InGaTe3 (No. 161); MACE-MPA-0 (machine-learned potential); volume per atom 30.5 Å^3/atom
BaAg4PSb (R3m); DFT (PBEsol); volume per atom 22.0 Å^3/atom
AuCu3-type ScIn3 (Pm-3m), -1% biaxial strain in the (111) plane; DFT (PBEsol); volume per atom 21.8 Å^3/atom [lab value: unstrained ScIn3 (Pm-3m): volume = 22.18 Å³/atom (diffraction)]
Ni3Fe (No. 166); EAM (force field); volume per atom 11.1 Å^3/atom [lab value: Ni3Fe (Pm-3m): volume = 11.14 Å³/atom (diffraction)]
Cr2CN (No. 166), spins alternating (0001) planes; DFT (PBE); volume per atom 8.8 Å^3/atom
Ge2SeTe (R-3m); PET-OMat-S (machine-learned potential); volume per atom 24.9 Å^3/atom
Co3TlN (No. 221), spins alternating (111) planes; DFT (PBEsol); volume per atom 11.1 Å^3/atom
SnHf5N8 (R-3m); MACE-MPA-0 (machine-learned potential); volume per atom 13.2 Å^3/atom
Na2FeO4 (sodium ferrate) (No. 63), spins alternating (001) planes; r2SCAN meta-GGA; volume per atom 13.4 Å^3/atom
SnGeO2 (No. 31); rev-vdW-DF2; volume per atom 18.1 Å^3/atom
Pt2GeSi (No. 6); PET-MAD-S 1.6 (machine-learned potential); volume per atom 15.8 Å^3/atom
ZrWGe2Si2 (C2); DFT (PBEsol); volume per atom 15.5 Å^3/atom
ScCu2InO4 (No. 12), +2.4% biaxial strain in the (100) plane; SevenNet-0 (machine-learned potential); volume per atom 14.1 Å^3/atom
LuYCo4 (No. 216), no spin; DFT (PBE); volume per atom 14.6 Å^3/atom
ScGa2BP4 (No. 6); DFT (PBE); volume per atom 19.6 Å^3/atom
MoSnO4 (No. 65); DFT (PBE); volume per atom 12.2 Å^3/atom
Nd2O2Se (neodymium oxyselenide) (No. 164), +2% biaxial strain in the (0001) plane; PET-OMat-S (machine-learned potential); volume per atom 20.2 Å^3/atom [lab value: unstrained Nd2O2Se (P-3m1): volume = 19.12 Å³/atom (diffraction)]
MgZnB4C4 (No. 10); DFT (PBE); volume per atom 9.4 Å^3/atom
MgZrIr6Si4 (No. 191); PET-OMat-S (machine-learned potential); volume per atom 16.0 Å^3/atom
SnSi5C6 (No. 156); GFN1-xTB (tight binding); volume per atom 11.6 Å^3/atom
PbGe4Si7 (No. 8); SevenNet-0 (machine-learned potential); volume per atom 23.2 Å^3/atom
Al3GaN4 (No. 221), at 16 GPa; SCAN; volume per atom 8.2 Å^3/atom
cubic CaZrO3 (Pm-3m); r2SCAN meta-GGA; volume per atom 13.9 Å^3/atom [lab value: volume = 12.99 Å³/atom (diffraction)]
Na3LiS4 (No. 156), +1% biaxial strain in the (0001) plane; DFT (PBEsol); volume per atom 20.7 Å^3/atom
Sc3AlN4 (No. 166), -2% uniaxial strain along [11-20]; DFT (PBEsol); volume per atom 10.4 Å^3/atom
PtAgCuAl (No. 47), at 9 GPa; CHGNet 0.3.0 (machine-learned potential); volume per atom 14.0 Å^3/atom
CrN (chromium nitride) (No. 139); MACE-MPA-0 (machine-learned potential); volume per atom 8.7 Å^3/atom [lab value: CrN (Fm-3m): volume = 8.92 Å³/atom (diffraction)]
InBAsP (No. 160); DFT (PBE); volume per atom 19.6 Å^3/atom
Hg2SSe (No. 156), -1.2% biaxial strain in the (0001) plane; DFT (PBE); volume per atom 28.3 Å^3/atom
In2SbAs (P-4m2), P-4m2 order with 33% unlike pairs; PET-OMat-S (machine-learned potential); volume per atom 33.0 Å^3/atom
SiC (silicon carbide) (No. 156), +3% biaxial strain in the (10-10) plane; PET-OMAD-S (machine-learned potential); volume per atom 10.9 Å^3/atom [lab value: unstrained SiC (R3m): volume = 10.35 Å³/atom (diffraction)]
Ge3S2Se (No. 71); DFT (PBE); volume per atom 21.1 Å^3/atom